Simulation summary

nitinol in P31m; GGA-PBEsol; shear elastic modulus 43.4 GPa; Young modulus 120 GPa [experiment: TiNi (austenite, Pm-3m): Young's modulus = 83 GPa; TiNi (phase not stated): shear modulus = 27 GPa (parent (austenite) phase)]
gamma-molybdenum monocarbide in P-6m2; r2SCAN meta-GGA; shear elastic modulus 254 GPa; Young modulus 618 GPa
SiSe3 in P-1; r2SCAN+rVV10; ρ_calc 3.97 g cm⁻³; signed distance to the hull of all other phases (positive above) 18 meV per atom; E_coh per atom 3.59 eV per atom
HfTa2W4 in R-3m; r2SCAN meta-GGA; cell volume per atom 18 A^3/atom
Zn2O(CN2) in P3m1; r2SCAN+rVV10; calculated smallest direct gap 2.11 eV
MoFe2B4 in Immm; r2SCAN meta-GGA; cell volume per atom 8 A^3/atom [experiment: volume = 8.47 Å³/atom (diffraction)]
Fe5Pt2 in R-3m; r2SCAN meta-GGA; cell volume per atom 13 A^3/atom
TlNi2Te2 in I4/mmm; r2SCAN meta-GGA; bulk modulus 40 GPa
NaIn3 in Pnma; r2SCAN meta-GGA; cell volume per atom 27 A^3/atom
ZnCo2MnO4 in Pmc21; r2SCAN+U; ρ_calc 5.13 g cm⁻³; signed distance to the hull of all other phases (positive above) 17 meV per atom
MgGa2TiO6 in R3; r2SCAN meta-GGA; cell volume per atom 10 A^3/atom
CrTa7Nb8S8 in P4mm, j: 0.88, double counting: fixed, bands: pbesol, kelvin: 600; PBEsol+DMFT at 600 K with J = 0.88 eV and a fixed double counting; magnetic-ion share of the DMFT DOS at the gap edge where that share is smaller (0 if gapless or if a wide band sets the gap) 0.00 %